compound & space group & case & theory & remark & result & experiment \\
\hline
VCl$_3$ & - & free-standing 2D crystal, +1.2% in-plane biaxial strain & DFT-LDA & - & density of states within about 0.2 eV of the Fermi level 0.929 states/eV per atom; spin polarisation near the Fermi level 100 %; largest spin moment on one atom 1.729 μB & - \\
AgGaTe$_2$ & Ama2 & - & PET-OMat-S (machine-learned potential) & - & volume 32 Å³ per atom & AgGaTe2 (I-42d): volume = 29.51 Å³/atom (diffraction) \\
WSnS$_4$ & Imma & - & LAK & doubtful: it includes the strain energy of another functional's geometry & energy of formation -0.5 eV per atom & - \\
Fe2PtNi & P3m1 & - & SevenNet-0 (machine-learned potential) & without LO-TO splitting & top optical phonon 298 cm⁻¹ & - \\